pabstite (BaSnSi3O9): calculated and measured properties

Volume. Calculations give 13.54 Å³/atom with DFT (LDA), 13.95 Å³/atom with hybrid DFT (HSE06), 13.86 Å³/atom with r2SCANh and 13.95 Å³/atom with DFT (r2SCAN). In the lab it is 13.77 Å³/atom (diffraction).